Comparing methods with experiment: volume

NH4(HF)7F (P21/c). Calculations give 8.36 Å³/atom with r²SCAN+rVV10. In the lab it is 9.36 Å³/atom (diffraction).

Te6O11Br2 (Cmcm). Calculations give 17.21 Å³/atom with DFT (r2SCAN), 16.6 Å³/atom with r²SCAN+rVV10, 18.43 Å³/atom with MACE-MPA-0 (machine-learned potential) and 18.04 Å³/atom with DFT (PBE). Experiment gives 16.93 Å³/atom (diffraction).

C8H12O2 (P21). Calculations give 8 Å³/atom with r²SCAN+rVV10. In the lab it is 8.87 Å³/atom (298 K, diffraction).

K2SnAs2S6 (P-3). Calculations give 25.87 Å³/atom with DFT (r2SCAN), 25.58 Å³/atom with rev-vdW-DF2, 24.16 Å³/atom with DFT-LDA, 26.83 Å³/atom with DFT (PBE) and 25.21 Å³/atom with DFT (PBEsol). Experiment gives 25.59 Å³/atom (293 K, diffraction).

monoclinic Sr2CoWO6. Calculations give 12.5 Å³/atom with r²SCAN+U, 12.97 Å³/atom with PBE+U and 12.35 Å³/atom with r²SCANh. In the lab it is 12.39 Å³/atom (diffraction).

AlB2-type MgB2 (P6/mmm). Calculations give 9.52 Å³/atom with PBE0, 9.48 Å³/atom with DFT (PBEsol), 9.608 Å³/atom with DFT (PBE), 9.22 Å³/atom with DFT-LDA and 9.548 Å³/atom with DFT (r2SCAN). In the lab it is 9.68 Å³/atom (diffraction).

Sc3FeC4 (Immm). Calculations give 11.13 Å³/atom with DFT (PBE), 11.21 Å³/atom with DFT (r2SCAN), 10.8 Å³/atom with DFT (PBEsol), 10.55 Å³/atom with DFT-LDA and 11.22 Å³/atom with SevenNet-0 (machine-learned potential). Measurements give 11.16 Å³/atom (293 K, diffraction).

KBaYSi2O7 (P21/c). Calculations give 14.8 Å³/atom with DFT (r2SCAN). Measurements give 14.76 Å³/atom (diffraction).

C5H16ClN2O4PPd (P-1). Calculations give 9.25 Å³/atom with r²SCAN+rVV10. Experiment gives 9.53 Å³/atom (100 K, diffraction).

Ba3Si2As4 (C2/c). Calculations give 29.6 Å³/atom with DFT (PBEsol), 30.65 Å³/atom with hybrid DFT (HSE06), 30.21 Å³/atom with r²SCAN+rVV10, 30.72 Å³/atom with DFT (r2SCAN) and 31.44 Å³/atom with PET-OMat-S (machine-learned potential). In the lab it is 30.00 Å³/atom (diffraction).

DyPtGe2 (Immm). Calculations give 19.21 Å³/atom with DFT (r2SCAN). In the lab it is 19.13 Å³/atom (diffraction) and 19.14 Å³/atom (diffraction).

CH3NdO7S (P43). Calculations give 10.54 Å³/atom with r²SCAN+rVV10. Experiment gives 10.93 Å³/atom (293 K, diffraction) and 10.94 Å³/atom (296 K, diffraction).

C2H7Cl2MnNO2 (C2/c). Calculations give 11.1 Å³/atom with r²SCAN+U+rVV10. In the lab it is 11.58 Å³/atom (293 K, diffraction).

nchwaningite (Mn2SiO3(OH)2·H2O). Calculations give 9.31 Å³/atom with r²SCAN+U+rVV10. Measurements give 9.39 Å³/atom (diffraction).

C3H12B5NO10 (P-1). Calculations give 8.56 Å³/atom with r²SCAN+rVV10. Experiment gives 9.06 Å³/atom (120 K, diffraction).

C12H16Cl4N2O6Pt (P-1). Calculations give 11.07 Å³/atom with rVV10, 10.92 Å³/atom with r²SCAN+D3(BJ), 10.79 Å³/atom with r²SCAN+rVV10, 11.2 Å³/atom with HSE06+D3(BJ) and 9.7 Å³/atom with DFT-LDA. Experiment gives 11.36 Å³/atom (173 K, diffraction).